Y2NiAs2 (P63/mmc, hexagonal), (11-20) slab, 8.1 Å thick film by HSE06 → electron affinity (EA) 3.39 eV
AuCuIn2Sn4 (P3m1, trigonal) by r²SCAN → lattice parameter along the a axis 4.342 Å, c-axis lattice parameter 12.13 Å
Hf3Si2 (P4/mbm, tetragonal), Si-site Pd, 12.5% Pd-doped by LDA → density of states within about 0.4 eV of the Fermi energy 0.759 states/eV per atom
Y3MnAl3SiGe (P-6, hexagonal) by PBEsol → formation energy referenced to the P-62m phases of Y3MnAl3Ge2 and Y3MnAl3Si2 0.273 meV atom⁻¹
CaY2Ru, (110)-oriented slab, thickness ≈ 10 Å, indices referred to the ordered cell, Mg substituted for the outermost Ca by HSE06 → workfunction 3.31 eV
Nb4BSi (P4/mcc, tetragonal), (101) slab, 3.8 Å thick film by HSE06 → workfunction 3.74 eV
Fe3PtPdNi3 (P4mm, tetragonal), Pd-site Co, on 1 of 4 sublattice sites by PET-OMat-S (machine-learned potential) → ΔE_sub 0.04 eV
AgGaSeSO8 (Cm, monoclinic) by r²SCAN → mass per unit volume 4.504 g/cm^3, mean nearest-neighbour (NN) spacing 1.661 Å, lattice parameter along the a axis 8.009 Å, cell length b 5.288 Å, c-axis lattice parameter 7.258 Å, average distance d_avg from Se to the 4 nearest atoms 1.653 Å
La3Bi2S (P-3m1, trigonal), (11-20) slab, 8.9 Å thick film by SCAN+rVV10 → density of states within about 0.2 eV of the Fermi energy 0.391 states/eV per atom
Sr2RuCuO6 (I4/m, tetragonal) by MACE-MPA-0 (machine-learned potential) → arithmetic mean of the Voigt and Reuss shear moduli 37.57 GPa, Young's modulus E in the Hill approximation 101.9 GPa, elastic stiffness constant C11 194.3 GPa, elastic stiffness constant C12 68.82 GPa, elastic stiffness constant C13 104.3 GPa, elastic stiffness constant C33 128.2 GPa
WPt4Cu3 (C2/m, monoclinic) by r2SCAN+SOC → density of states within about 0.4 eV of the Fermi energy 0.493 states/eV per atom
PbCdSnS3 (P3m1, trigonal), neutral antisite Cd on the Sn sublattice, 24-atom simulation cell by HSE06 → theoretical largest Eg near the Fermi energy 0.757 eV, theoretical occupied-unoccupied gap 0.757 eV
CaCu2Al, (11-20)-oriented slab, about 10 Å thick, with gallium in place of the outermost aluminum by HSE06 → density of states within about 0.2 eV of the Fermi energy 0.425 states/eV per atom
SrNiCuZn (R3m, rhombohedral), Zn-site Li, on 1 of 8 sublattice sites by vdW-DF2 → density of states within about 0.4 eV of the Fermi energy 0.487 states/eV per atom
CsLiCdO2 (C2/m, monoclinic), neutral vacancy on the Cd sublattice, 30-atom supercell, referenced to the pure elements by optB88-vdW (remark: doubtful: it includes the strain energy of another functional's geometry) → E_f 3.81 eV
Li3Al2GaS6 (Cm, monoclinic) by RPA@r2SCAN (remark: doubtful: it includes the strain energy of another functional's geometry) → formation energy referenced to the R3m phases of LiAlS2 and LiGaS2 2.297 meV atom⁻¹
wurtzite-derived Zn2PN3 by r2SCANh → theoretical largest Eg near the Fermi energy 3.989 eV, theoretical occupied-unoccupied gap 3.989 eV; vs experimental value: band gap 3.8 eV (powder, 295 K, diffuse reflectance)
CaRhZn (Pnma, orthorhombic), (010) slab, 13.1 Å thick film by LDA → workfunction 2.98 eV
MgHfZrZn (P4mm), (110) surface, 6.5 Å film by r2SCAN+SOC → density of states within about 0.2 eV of the Fermi energy 1.002 states/eV per atom
YPdAu4 (R3m, rhombohedral), Pd-site Pt, 12.5% Pt-doped by r²SCAN → lattice parameter along the a axis 5.433 Å, c-axis lattice parameter 13.35 Å, doped-site bond distance d_avg, averaged over the 6 nearest neighbours 2.736 Å, relative change in volume per atom 0.092 %
Ta2NbRu2Cu (P4mm, tetragonal), (110) slab, 4.3 Å thick film by PET-OMat-S (machine-learned potential) → E_surf 2.00 J m⁻²
Ca2Au2Al (C2/c) by PBEsol (remark: without LO-TO splitting) → ω_max(Γ) 295 cm⁻¹
Mn2Fe4PdNi5 (P2/m), neutral Fe vacancy (next to 2 Fe, 2 Mn and 8 Ni), 24-atom cell, from the pure elements by HSE06 (remark: doubtful: it includes the strain energy of another functional's geometry) → E_f 1.10 eV
Ru3CuAl6 (Amm2, orthorhombic) by PBEsol → enthalpy of formation -0.54 eV/atom